First-principles data

When orthorhombic Al₂ZnAgLa (space group Imm2, orthorhombic) is calculated with PET-MAD-S 1.6 (machine-learned potential), the lowest optical phonon frequency at Γ (imaginary shown as negative) is 74.07 cm-1.

When tetragonal Co₂ZnTi₃ (space group P4/mmm, tetragonal) is calculated with PBEsol+SOC, the density of states within about 0.2 eV of the Fermi energy is 1.012 states/eV per atom.

Experimentally, ZrO2 (phase not stated) has a refractive index of 2.2 (at 633 nm). Experimentally, ZrO2 (tetragonal, P42/nmc) has an electronic permittivity of 4.9 (orientation average). We ran DFT-r2SCAN on ZrO2 (space group C2/m) and found that its lowest optical phonon frequency at Γ (imaginary shown as negative) is 98.77 cm-1, its relative permittivity εr (electronic contribution, averaged over directions) is 4.009 and its zero-frequency electronic refractive index (directional average) is 2.002.

When orthorhombic GaBAsSb (space group Pmm2, orthorhombic) is calculated with OFR2, the formation energy from the elements is 0.1 eV per atom.

When rhombohedral Cd₂SeTe (space group R3m, rhombohedral) is calculated with PBEsol on HSE06 bands with spin–orbit coupling, the electron mobility (directional average, 300 K) is 919.8 cm² V⁻¹ s⁻¹, the μe in the basal plane at room temperature is 905.1 cm² V⁻¹ s⁻¹, the c-axis component of the electron mobility tensor at room temperature is 949.0 cm² V⁻¹ s⁻¹, the electron mobility along the stress direction at room temperature is 949.0 cm² V⁻¹ s⁻¹, the average electron mobility perpendicular to the stress at room temperature is 905.1 cm² V⁻¹ s⁻¹ and the directionally averaged hole mobility at room temperature is 116.0 cm² V⁻¹ s⁻¹.

When tetragonal WFr₂OCl₅ (space group I4mm, tetragonal) ((001) biaxial strain, ε = +1%) is calculated with PET-MAD-S 1.6 (machine-learned potential), the E_strain is 0.188 meV per atom and the mean in-plane stress σ∥ (positive = tensile) is 0.098 GPa.

We ran PET-MAD-S 1.6 (machine-learned potential) on monoclinic Ga₂InAsSb₂ (space group Cm, monoclinic) and found that its V/N is 29 Å3/atom.

When monoclinic Pb₅S₂Te₃ (space group C2/m, monoclinic) is calculated with DFT-HSE06, the CBM effective mass is 0.15 m₀.

When 1T-titanium(IV) selenide (space group P-3m1, trigonal) (+2.4% [1-100] uniaxial strain) is calculated with vdW-DF3-opt1, the density of states within about 0.2 eV of the Fermi energy is 0.334 states/eV per atom, the Fermi velocity averaged over the Fermi surface is 3.632 10⁵ m/s, the E_strain is 3.725 meV per atom and the uniaxial stress σ (positive in tension) is 2.491 GPa.

As measured, unstrained CaF2 (fluorite, Fm-3m) has a static permittivity of 6.8. We ran DFT-PBEsol on alpha-calcium difluoride (-1% [110] uniaxial strain) and found that its static dielectric constant is 8.

When orthorhombic AlCuTi (space group Immm, orthorhombic) (fixed TiAuAl cell) is calculated with vdW-DF3-opt2, the computed bandgap is 0.0 eV.

We ran HSE06+D3(BJ) on GaH3 (space group Immm) and found that its density of states within about 0.2 eV of the Fermi energy is 0.056 states/eV per atom.

When monoclinic AlLuBr₄Cl₂ (space group C2, monoclinic) is calculated with r2SCAN+D3(BJ)-ATM+SOC, the enthalpy of mixing ΔH_mix from the C2 end members LuAlCl₆ and LuAlBr₆ is 1.069 meV per atom.

We ran vdW-DF-cx on trigonal Ti₂N (dititanium nitride) (space group P-3m1, trigonal) and found that its density of states within about 0.2 eV of the Fermi energy is 1.059 states/eV per atom and its Fermi velocity averaged over the Fermi surface is 2.147 10⁵ m/s.

When orthorhombic NbZrGe₂O₈ (space group Immm, orthorhombic) (pressure: 5 GPa) is calculated with DFT-HSE06, the density of states within about 0.4 eV of the Fermi energy is 0.109 states/eV per atom.

When orthorhombic Zn₃Zr₂Ge (space group Pmm2, orthorhombic) is calculated with DFT-PBEsol, the lowest optical phonon frequency at Γ (imaginary shown as negative) is 82.56 cm-1.

When rhombohedral HfHgBr₆ (space group R-3, rhombohedral) is calculated with DFT-r2SCAN, the formation energy from the elements is -1.3 eV per atom.

When orthorhombic AgNa₂Br₃ (space group Immm, orthorhombic) is calculated with SevenNet-l3i5+D3(BJ) (machine-learned potential), the Hill-averaged shear modulus GH is 10.70 GPa, the Young's modulus (Voigt–Reuss–Hill average) is 28.59 GPa, the Poisson's ratio from the Hill-averaged bulk and shear moduli is 0.337, the polycrystalline P-wave velocity is 3.154 km/s, the vt (polycrystal) is 1.565 km/s and the Debye temperature derived from elastic moduli is 179.0 K.

We ran DFT-r2SCAN on V4AgAlC2 (space group P-6m2) and found that its intrinsic resistivity at 300 K is 33 micro-ohm cm.

When rhombohedral AlIn₂Y₂N₅ (space group R-3m, rhombohedral) is calculated with DFT-r2SCAN, the lowest optical phonon frequency at Γ (imaginary shown as negative) is 77.72 cm-1.

We ran r2SCAN+D4 on orthorhombic Al₂BaSe₄ (space group Cccm, orthorhombic) and found that its V/N is 29 Å3/atom.

We ran rSCAN on D022 tantalum trialuminide and found that its density of states within about 0.2 eV of the Fermi energy is 0.148 states/eV per atom.

We ran DD-r2SCANH on cubic PtTiSi (space group F-43m, cubic) (pressure: 8 GPa) and found that its computed min. direct gap is 2.476 eV.

We ran DFT-HSE06 on GaVO4 (space group C2/m) and found that its formation energy from the elements is -2.2 eV per atom.

We ran r2SCAN+D3(BJ) on hexagonal AsSeCl (space group P6₃mc, hexagonal) (remark: without LO-TO splitting) and found that its highest-frequency Γ mode without LO–TO splitting is 296 cm-1.

We ran DFT (LDA) on rhombohedral Ga₅N₂As₂Sb (space group R3m, rhombohedral) ((0001) biaxial strain, ε = -1%) and found that its computed bandgap is 0.0 eV.

In experiments on unstrained In2Pt (Fm-3m), the volume is 21.48 Å³/atom (diffraction). We ran PET-OMAD-S (machine-learned potential) on cubic In₂Pt (space group Fm-3m, cubic) ((111) biaxial strain, ε = -2.4%) and found that its V/N is 21 Å3/atom.

We ran DFT-r2SCAN on tetragonal Zn₃Pt₂Nb (space group P4/mmm, tetragonal) (fixed NbNi₂Zn₃ cell) and found that its ⟨dNN⟩ is 2.552 Å and its mean bond length between the Pt site and its 8 nearest neighbours is 2.533 Å.

When rhombohedral In₆Au₂CuPd₃ (space group R-3, rhombohedral) is calculated with DFT-r2SCAN, the lowest optical phonon frequency at Γ (imaginary shown as negative) is 44.34 cm-1.

When monoclinic RhAlLi₂O₄ (space group P2/m, monoclinic) is calculated with N12 (remark: doubtful), the directionally averaged hole effective mass (harmonic mean) is 4.545 m₀.

When orthorhombic Ni₄Ca₂B₄ON (space group Cmmm, orthorhombic) is calculated with optB88-vdW, the density of states within about 0.4 eV of the Fermi energy is 0.390 states/eV per atom.

We ran SevenNet-l3i5 (machine-learned potential) on tetragonal Ir₂TaTi₅ (space group P-4m2, tetragonal) and found that its B0 is 197 GPa.